r2SCAN+U predicts that MnReF6 in C2/m has a total magnetic moment per atom of 0.25 Bohr magnetons per atom.
r2SCAN+U predicts that CsCo2O4 in I-4 has a saturation magnetization of 0.09 T and a magnetic energy difference ΔE = E_other − E_FM (lowest-energy other order) of -474 meV per magnetic atom.
r2SCAN+U predicts that Na5Fe4O9 in P-3m1 has a calculated bandgap of 0.00 eV.
PBEsol gives Cs3CuCoO5 in C2/m a total magnetic moment per atom of 0.00 Bohr magnetons per atom.
r2SCAN gives ZrNb2N4 in P4/mmm a formation energy of -1.27 eV atom⁻¹.
r2SCAN predicts that Cu2Sb-type MnFeAs has a volumetric mass density of 7.01 g/cm3, an E_hull (compound itself excluded from the hull) of 7 meV/atom, an atomization energy per atom of 3.88 eV atom⁻¹ and a D(E_F) of 0.04 per eV per atom.
r2SCAN+U gives NaV2O4 in C2/c a volume per atom of 11.8 Å³/atom. As measured, it has a volume of 11.58 Å³/atom (293 K, diffraction).
r2SCAN gives Na2Cu2TeO6 in C2/m a volumetric mass density of 4.88 g/cm3, an E_hull (compound itself excluded from the hull) of -14 meV/atom and an atomization energy per atom of 3.94 eV atom⁻¹.
r2SCAN gives AgGaSiTe4 in I-4 a total magnetic moment per atom of 0.00 Bohr magnetons per atom.
r2SCAN gives TlLaF6 in C2 (metal: Li, role: cathode) an average discharge voltage to a 1.5 V cutoff vs. Li metal of 3.67 V, a specific capacity Q for Li at potentials ≥ 1.5 V of 176 mAh/g and a volume expansion on discharge to 1.5 V vs. Li metal of 27 %.
PBE gives huntite (CaMg3(CO3)4) a formation energy of -2.09 eV atom⁻¹. When it is measured, the formation enthalpy is -4529.6 kJ/mol (huntite, 298.15 K).
PBEsol gives cubic NaNbO3 (compare: structure) a PBEsol equilibrium volume of 12.27 Å³/atom and an E_f (PBEsol) of -2.533 eV atom⁻¹. When it is measured, the volume is 12.24 Å³/atom (diffraction). When NaNbO3 (Pbcm) is measured, the formation enthalpy is -1315.9 kJ/mol (298 K).
r2SCAN+rVV10 gives HgIBr in Pmn21 a lattice energy of 94.0 kJ/mol.
r2SCAN+rVV10 gives TlAgMn2Te4 in Imma a volumetric mass density of 7.42 g/cm3, an E_hull (compound itself excluded from the hull) of 49 meV/atom, an atomization energy per atom of 3.14 eV atom⁻¹ and a D(E_F) of 0.33 per eV per atom.
HSE06 gives RbScHfO4 in C2/m a formation energy of -3.21 eV atom⁻¹.
r2SCAN gives Mn4Pd5Sn4 in P-4m2 a calculated bandgap of 0.00 eV.
r2SCAN gives delafossite CuInO2 a volumetric mass density of 6.39 g/cm3, an E_hull (compound itself excluded from the hull) of 21 meV/atom and an atomization energy per atom of 4.32 eV atom⁻¹.
r2SCAN predicts that Fe2Co in Cmmm has a formation energy of -0.16 eV atom⁻¹.
HSE06 predicts that Lu4B2O9 in P21/c has a formation energy of -3.34 eV atom⁻¹.
a fit to the RPA's screening (on r2SCAN's bands) gives CsSrI3 in Cmcm a screening wave vector of 1.15 Å⁻¹.
r2SCAN gives SrFe2Se4 in I422 a largest local moment of 3.37 μB, a saturation magnetization of 0.00 T and a magnetic energy difference ΔE = E_other − E_FM (lowest-energy other order) of -529 meV per magnetic atom.
PBE gives K3Sb4As3 in P-3 an E_hull (compound itself excluded from the hull) of 29 meV/atom.
r2SCAN+rVV10 gives BOF in P63/m a total magnetic moment per atom of 0.00 Bohr magnetons per atom.
HSE06 gives Cs2PoI6 in Fm-3m a calculated bandgap of 2.18 eV.
PBEsol against the same structure predicts that cotunnite HfO2 (compare: structure) has an E − E_ref (PBEsol, ref: lower-energy structure in the trial report) of 90 meV/atom.
r2SCAN predicts that RbBa2IO6 in Fm-3m has a formation energy of -1.84 eV atom⁻¹.
PBE gives Mo2SF in P-6m2 a formation energy of -0.61 eV atom⁻¹.
r2SCAN gives PbF4 in P6222 a total magnetic moment per atom of 0.00 Bohr magnetons per atom.
PBE gives NaSrUTe3 in C2/m a volume per atom of 34.4 Å³/atom.
r2SCAN gives MgCu3H in Pm-3m a volumetric mass density of 6.57 g/cm3, an E_hull (compound itself excluded from the hull) of 201 meV/atom, an atomization energy per atom of 3.06 eV atom⁻¹ and a D(E_F) of 0.22 per eV per atom.
r2SCAN predicts that Na3CeF7 in Cm has a total magnetic moment per atom of 0.00 Bohr magnetons per atom.
r2SCAN+rVV10 predicts that Rb2VRu3As4 in P42/mcm (no spin) has a formation energy of -0.41 eV atom⁻¹.